First-principles data

* K2RbTi3P3Br6 in P-62m: SevenNet-l3i5 (machine-learned potential) bulk modulus K 36 GPa
* ZrSiS in P4/nmm, (100) surface, 8.9 Å film: PBE work function φ 4.46 eV
* rock-salt strontium monosulfide, nitrogen substitutional on sulfur, 1 of 16 replaced: PBE calculated largest spacing between adjacent energy levels near the Fermi level 1.959 eV, calculated highest occupied to lowest unoccupied eigenvalue gap 0.000 eV [expt.: undoped SrS (Fm-3m): band gap = 4.32 eV (an indirect gap, at an unstated temperature)]
* Fe2Co in Fmmm, (010) facet, thickness t = 9.9 Å: RPBE work function φ 4.50 eV
* ordered Ge1.5Si1.5N4 in Imm2, neutral silicon monovacancy (4-fold site), 28-atom simulation cell, with respect to the elemental phases: PBE formation energy E_f 8.52 eV
* Sb2SeTe2, neutral antimony monovacancy (next to 6 Te) in a sheet, 35-atom simulation cell, with respect to the elemental phases: PBEsol formation energy E_f 1.89 eV
* PtCu2Al2, (001) film, ~13 Å thick ({110} of the parent tetragonal lattice), outermost Cu replaced by Ag: AM05 work function φ 3.31 eV
* Ta3CN2 in R32: r²SCAN density of states N(E) averaged over approximately E_F ± 0.4 eV 0.427 states/eV per atom
* Ga3SeS2 in C2/m: HSE06@PBE calculated smallest direct gap 2.026 eV
* ordered Sn0.1Ge0.9 in R3m, neutral tin antisite on the germanium site (site 3 of 9), 30-atom cell, Sn-rich growth conditions: r²SCAN (remark: doubtful: it includes the strain energy of another functional's geometry) formation energy E_f 0.21 eV
* rhenium nitride tetrachloride in I4, molybdenum substitutional on rhenium, 1 of 4 replaced: r²SCAN+rVV10 (remark: doubtful: it includes the strain energy of another functional's geometry) substitutional energy 0.05 eV
* osmium(IV) oxide in P42/mnm, neutral osmium monovacancy, cell size N_atoms = 24: r²SCAN avg. 1NN radial relaxation around the defect (+ outward, − inward) 0.233 angstrom, maximum host-atom displacement 0.297 angstrom
* Zr4N4Cl3Br, sheet: PBEsol (remark: doubtful) CBM depth below vacuum 4.72 eV
* Zn2PI in P3m1, (11-20) surface, 4.0 Å film: PBEsol CBM depth below vacuum 3.04 eV
* platinum(IV) fluoride in Fdd2, (010) facet, thickness t = 9.6 Å: optB88-vdW surface energy per unit area 1.24 J m-2
* arsenous iodide in R-3: LDA (remark: doubtful: it includes the strain energy of another functional's geometry) ΔE_f -0.58 eV per atom [expt.: formation enthalpy = -13.5 kcal/mol]